Simulation summary

CaCuO2 (space group P4/mmm) by WC => compression modulus 136 GPa [experiment: bulk modulus 96 GPa]
BaSc2HfO6 (space group P4/mmm, tetragonal) by CHGNet 0.3.0 (machine-learned potential) (remark: without LO-TO splitting) => highest-frequency Γ mode without LO–TO splitting 797 cm-1
NbWS4, freestanding sheet, on the lattice of NbWSe4 by PBEsol => DOS within ~0.2 eV of EF 0.395 states/eV per atom
Pb2NbZrO6 (space group P4/mmm, tetragonal) by SevenNet-l3i5 (machine-learned potential) => enthalpy of formation -2.15 eV atom⁻¹
MnCoPtNi (space group Imma, orthorhombic) by PBEsol => DOS within ~0.2 eV of EF 1.216 states/eV per atom, maximum spin magnetic moment on a single atom 3.006 μ_B
Nd5Cr2C6 (space group R-3m, rhombohedral) by PBE => cell parameter a 5.560 Å, c 24.34 Å
BiInO2Te (space group I4mm) by PBE+D4 (remark: doubtful: it includes the strain energy of another functional's geometry) => enthalpy of formation -0.98 eV atom⁻¹
ordered CdS0.5Se0.5 (space group P-4m2, tetragonal), +3% biaxial strain in the (110) plane, other dimensions held by PBE => theoretical energy gap 0.51 eV
Y3AlO6 (space group Cm) by r²SCAN+D3(BJ)-ATM => electron band mass 0.52 m_e
Zn3PBi (space group Pmm2) by PBEsol => theoretical energy gap 0.00 eV
K2GeBr6 (space group P4/mnc, tetragonal) by HSE06@PBE => theoretical direct band gap 1.905 eV
Li2TaNbO6 (space group R-3), +1.6% biaxial strain in the (0001) plane by PBEsol => theoretical direct band gap 2.898 eV
cuprite (Cu2O) by r2SCAN => elastic modulus C44 5.80 GPa, Hill-averaged Poisson ratio 0.472, polycrystalline longitudinal elastic wave velocity vl 4.727 km s⁻¹, transverse elastic wave velocity in the polycrystal 1.085 km s⁻¹, θD from elastic constants 157.6 K [experiment: C44 10.9 GPa (4 K, ultrasonic pulse echo), Poisson's ratio 0.455 (Cu2O type, Hill average from single-crystal elastic constants, ultrasonic pulse), longitudinal speed of sound 4.5 km/s (single crystal), Debye temperature 181 K (from elastic constants)]
CdAlTlTe4 (space group I-4, tetragonal), on the lattice of CdAlInTe4 by LAK => hole effective mass (harmonic mean over directions) 0.254 m_e
TlAlTe2 (space group I4/mcm) by PBEsol => elastic modulus C13 17.48 GPa, elastic modulus C33 72.21 GPa, elastic modulus C44 19.49 GPa, Hill-averaged Poisson ratio 0.253, polycrystalline longitudinal elastic wave velocity vl 2.750 km s⁻¹, transverse elastic wave velocity in the polycrystal 1.581 km s⁻¹
BaSrTi2O6 (space group P4/mmm, tetragonal), +1.5% uniaxial strain along [001], other dimensions held by PBE => E_strain 2.248 meV per atom, σ (uniaxial, tension positive) 4.082 GPa
InAlO3 (space group R-3c, rhombohedral), on the lattice of YAlO3 by PBEsol => theoretical energy gap 1.87 eV
NiRu2 (space group P-3m1, trigonal) by LDA => atomic volume 12.3 Å³/atom
Mn2CoNi (space group Pmmm, orthorhombic), -1.5% biaxial strain in the (001) plane by PBEsol => atomic volume 10.4 Å³/atom
TiVN2 (space group Pmm2, orthorhombic), -1% biaxial strain in the (010) plane by r2SCAN => maximum first-shell V–neighbour separation r_max 2.090 Å, strain component in the direction normal to (010) 0.564 %
KNaBi2Hf4O12 (space group Pmm2), +0.5% biaxial strain in the (100) plane by PBEsol => electron band mass 0.52 m_e
HfGeSn2O8 (space group Pmm2, orthorhombic) by r²SCAN+rVV10 => theoretical direct band gap 1.525 eV
WRu3O8 (space group Pmmm, orthorhombic) by PET-MAD-S 1.6 (machine-learned potential) => compression modulus 244 GPa
CrWMo2O12 (space group Imm2, orthorhombic) by PET-MAD-S 1.6 (machine-learned potential) (remark: doubtful: it relaxed to a cell whose proportions differ from the given one's by over 8%) => lowest zone-centre optic mode frequency (negative when imaginary) -335.3 cm-1